Calculated properties

Calculations on Cs$_{2}$SnI$_{6}$ (Fm-3m) with HSE06@PBE yield a computed minimum direct energy gap of 0.964 eV.
With DFT (PBEsol), we obtain for CrNbCN (R3m) a net magnetic moment μ of 0.5 μB/atom.
Experimentally, unstrained MgTe (β, wurtzite, P63mc) has a band gap of 3.49 eV (direct). Calculations on wurtzite MgTe (P6$_{3}$mc) (+1.6% uniaxial strain parallel to [0001]) with GW (G₀W₀@PBEsol) yield a computed minimum direct energy gap of 3.434 eV.
Calculations on Ti$_{3}$Zn (Pm-3m) with DFT (PBE) yield an elastic modulus C$_{44}$ of 60.76 GPa, a ν (Hill average) of 0.292, a v$_{L}$ (polycrystal) of 5.813 km/s, a polycrystalline transverse sound velocity of 3.149 km/s and a Debye temperature derived from elastic moduli of 412.7 K.
Calculations on Sr$_{2}$HfTiO$_{6}$ (Pmm2) (+0.75% uniaxial strain parallel to [100]) with MACE-MPA-0 (machine-learned potential) yield an energy relative to the unstrained structure of 0.604 meV per atom and a uniaxial normal stress (compression negative) of 1.913 GPa.
Calculations on MgPbS2 (Pmmn) (-2% uniaxial strain along [100]) with DFT (PBEsol) yield a distance from S to its farthest first-shell neighbor of 3.043 Å and an average lateral strain of 0.561 %.
With PBE+D3(BJ), we obtain for WS2 (P63/mmc) (-1% biaxial strain in the (0001) plane) a lattice strain Δd/d$_{0}$ of the (0001) planes of 0.335 %.
Calculations on NdRh2As2 (P4/nmm) with MACE-MPA-0 (machine-learned potential) yield a V/N of 18 Å^3/atom.
With rigid-ion Morse (force field), we obtain for ZrTiO$_{4}$ (Cmmm) (biaxially strained by +1% in the (001) plane) an energy relative to the unstrained structure of 3.308 meV per atom and an average in-plane normal stress (+ tensile, − compressive) of 4.502 GPa.
Calculations on Pd with DFT (r2SCAN) yield a D(E) averaged from about 0.2 eV below to about 0.2 eV above E$_{F}$ of 2.079 states/eV per atom and an average v$_{F}$ of 2.859 10⁵ m/s.
Calculations on Al$_{6}$PAs$_{5}$ (Pm) (biaxially strained by -4.5% in the (001) plane) with DFT (r2SCAN) yield an effective mass of electrons of 0.30 m0.
Calculations on MnFePt$_{2}$ (Pmmm) (under uniaxial strain of +1.6% in the [010] direction, other dimensions fixed) with DFT (PBE) yield a mean nearest-neighbor separation of 2.712 Å, a smallest first-neighbour distance of iron of 2.709 Å and a distance from Fe to its farthest first-shell neighbor of 2.778 Å.
In the lab, NiCl2 (R-3m) shows a volume of 20.31 Å³/atom (diffraction). Calculations on NiCl$_{2}$ (C2/m) with rVV10 (remark: not the ground state) yield a V/N of 20 Å^3/atom.
Calculations on Pb$_{2}$SnSe$_{3}$ (P-3m1) with RPBE yield an elastic modulus C$_{33}$ of 67.75 GPa, an elastic modulus C$_{44}$ of 36.24 GPa, a ν (Hill average) of 0.250, a v$_{L}$ (polycrystal) of 3.382 km/s, a polycrystalline transverse sound velocity of 1.953 km/s and a Debye temperature derived from elastic moduli of 206.2 K.
With DFT (PBEsol), we obtain for Ge$_{2}$CoZnS$_{4}$ (P4/mmm) a heat of formation of 0.0 eV atom⁻¹.
With PET-MAD-S 1.6 (machine-learned potential), we obtain for HfZr$_{3}$O$_{8}$ (I-42m) (under uniaxial strain of +2% in the [110] direction, other dimensions fixed) an energy relative to the unstrained structure of 5.355 meV per atom and a uniaxial normal stress (compression negative) of 7.300 GPa.
With optB86b-vdW, we obtain for Mn$_{3}$Fe$_{3}$Ga$_{2}$ (C2/m) (biaxially strained by +1.6% in the (010) plane) a D(E) averaged from about 0.2 eV below to about 0.2 eV above E$_{F}$ of 0.937 states/eV per atom, a spin polarization ratio near the Fermi energy of 1.52 % and a largest local spin magnetic moment μ$_{spin}$ of 1.930 μB.
With MACE-MPA-0 (machine-learned potential), we obtain for FePtNi2 (Pmmm) a V/N of 13 Å^3/atom.
Calculations on NbW3TiN5 (P3m1) (on the lattice of NbW3CrN5) with DFT (r2SCAN) yield a D(E) averaged from about 0.2 eV below to about 0.2 eV above E$_{F}$ of 0.424 states/eV per atom.
With DFT (r2SCAN), we obtain for Na$_{4}$LiF$_{5}$ (I4/mmm) (biaxially strained by -2% in the (001) plane) a V/N of 11 Å^3/atom.
Calculations on Sr$_{2}$TiSnO$_{6}$ (P4mm) (biaxially strained by +2.25% in the (001) plane) with RPBE yield an effective mass of electrons of 3.01 m0.
When ScGa3 (Pm-3m) is measured, a = 4.092 Å (cubic AuCu3-type, powder X-ray diffraction). With DFT (PBE), we obtain for L12 ScGa$_{3}$ (Pm-3m) a lattice parameter a of 4.124 Å, a mass per unit volume of 6.016 g/cm3 and a mean nearest-neighbor separation of 2.916 Å.
With DFT (PBE), we obtain for Pb$_{6}$MgZnSe$_{8}$ (P2/m) a V/N of 27 Å^3/atom.
Calculations on MgSc$_{2}$S$_{4}$ (Fd-3m) with DFT (PBEsol) yield a low-frequency dielectric constant of 16.